rhombohedral LaRu2BiO6 (R32, No. 155) by DFT-PBEsol -> magnetic moment per atom 0.20 μB/atom
KLaZr2Se6 (P4/mmm) by DFT-PBEsol -> a-axis lattice constant 5.169 angstrom, lattice parameter c 10.31 angstrom, density ρ 5.028 g/cm3, nearest-neighbor distance averaged over all atoms 2.780 angstrom, distance from potassium to the closest atom in its first coordination shell 3.655 angstrom, longest K–X distance (X = first-shell neighbor) 3.939 angstrom
In2Cu (Fm-3m), at 20 GPa by PW91 -> volume 17.8 A^3/atom
trigonal AlGaP2 (P-3m1, No. 164) by PBE+D3(BJ) -> volume 21.2 A^3/atom
orthorhombic LiGe2N3 (Cmc21, No. 36), cell parameters taken from LiSi2N3 by DFT (LDA) -> theoretical energy band gap 3.65 eV [observed: unstrained LiGe2N3 (Cmc21): band gap 4.16 eV]
trigonal MgZn5O6 (P3m1, No. 156) by mBJ -> theoretical energy band gap 2.78 eV
orthorhombic BaSrRu2O6 (Imm2, No. 44), +3% uniaxial strain parallel to [010] by LAK -> D(E) averaged from about 0.2 eV below to about 0.2 eV above E_F 0.250 states/eV per atom, DOS spin polarization near E_F -93.17 %, highest spin moment of any atom 1.375 μ_B
TiSSe, sheet by DFT-PBEsol -> D(E) averaged from about 0.2 eV below to about 0.2 eV above E_F 0.254 states/eV per atom, average two-dimensional elastic modulus E_2D 65.95 N/m